Calculated properties

| compound | space group | case | measured | functional | result |
|---|---|---|---|---|---|
| orthorhombic IrSI | Pnma | - | - | HSE06 hybrid DFT | computed VBM–CBM gap 1.80 eV |
| monoclinic SeOBr2 | C2/c | - | SeOBr2 (monoclinic, P21): density = 3.5 g/cm³ | r²SCAN+D4 | mass per unit volume 3.81 g/cm^3; ΔE vs. competing phases 14 meV atom⁻¹ |
| orthorhombic Pt4Se3Cl2 | Pmmm | - | - | r²SCAN+rVV10 | magnetic moment 0.00 μB/atom |
| monoclinic Na2AgCu3O6 | C2/m | - | - | r²SCAN+rVV10 | heat of formation -0.96 eV per atom |
| cubic RuPdAl2 | Fm-3m | - | - | r2SCAN meta-GGA | volume 13.5 Å^3/atom |
| orthorhombic RbSnCl3 | Pnma | spin-restricted | - | r2SCAN meta-GGA | mass per unit volume 3.00 g/cm^3; crystal binding energy relative to isolated atoms 3.19 eV per atom |
| Cl2O | I41/amd | - | - | r2SCAN meta-GGA | heat of formation 0.22 eV per atom |
| orthorhombic PbI2 | Pnma | - | - | r²SCAN+rVV10 | magnetic moment 0.00 μB/atom |
| monoclinic Ba2P7Cl | P2_1/m | - | - | r²SCAN+rVV10 | heat of formation -1.00 eV per atom |
| rhombohedral (H3O)2KAl3F12 | R-3m | - | - | G0W0@r²SCAN | computed min. direct gap (G0W0, incl. SOC) 12.51 eV; computed energy of the minimum direct gap above E_g in G₀W₀ with SO coupling 0.03 eV |
| Mg2SiO4 | Fd-3m | - | bulk modulus = 184 GPa (single crystal, single-crystal X-ray compression), shear modulus = 119 GPa (single crystal, Brillouin scattering); Mg2SiO4 (Pnma): Young's modulus = 198 GPa (296 K, from the bulk modulus and Poisson's ratio measured by Chung) | HSE06 hybrid DFT | bulk modulus K at the HSE06 level 191 GPa; G_HSE06 126 GPa; HSE06 Young's modulus 311 GPa |
| Ni5RhIn3Sn3 | Pmm2 | - | - | r2SCAN meta-GGA | magnetic moment 0.00 μB/atom |
| triclinic K4PbO3 | P-1 | - | - | DFT (PBEsol) | magnetic moment 0.00 μB/atom |
| monoclinic AgSe2O5 | C2/c | - | - | PBE+D3 | volume 15.7 Å^3/atom |
| trigonal BaMgZnBi2 | P3m1 | - | - | HSE06+D3 | heat of formation -0.61 eV per atom |
| hexagonal ThPtGe | P6_3mc | compare: mixture | - | LDA against the same mixture | formation energy with respect to competing phases (LDA) -74 meV atom⁻¹ |
| Ti2AgGa | I4/mmm | - | - | optB86b-vdW | heat of formation -0.21 eV per atom |
| tetragonal AgZnMo2F16 | I4/m | - | - | r²SCAN+U | volume 18.3 Å^3/atom |
| monoclinic RbCr5Te6Se2 | C2/m | - | - | r2SCAN meta-GGA | heat of formation -0.68 eV per atom |
| cubic Ba2MnTeO6 | Fm-3m | - | - | r2SCAN meta-GGA | heat of formation -2.32 eV per atom |
| NaAl(CO3)2 | R-3 | - | - | Slack's formula on r²SCAN's elastic constants | lattice thermal conductivity at 300 K from the Slack model 9.0 W/mK |
| HfOs | Pm-3m | - | - | a learned potential, quasi-harmonic to first order, on a structure that the potential relaxed and DFT didn't | mean linear thermal expansivity at 300 K calculated with a machine-learned force field (MLFF) 5.3 ppm/K; average coefficient of linear thermal expansion between 300 and 1000 K from a machine-learned interatomic potential 5.5 ppm/K; MLIP-predicted mode-averaged Gruneisen parameter at T = 300 K 1.60; thermal pressure coefficient at 300 K from a machine-learning potential 3.72 MPa/K; MLIP-predicted coefficient of thermal expansion α_a at 300 K 5.3 ppm/K; linear thermal expansion coefficient along the b axis at 300 K from a machine-learned potential 5.3 ppm/K |
| tetragonal RbFeF5 | P4/m | - | - | HSE06 hybrid DFT | HSE06 band gap reduction on ferromagnetic spin alignment 0.82 eV; FM-state bandgap (HSE06) 2.27 eV |
| orthorhombic Np2In5Ga | Pbam | - | - | r2SCAN meta-GGA | heat of formation -0.41 eV per atom |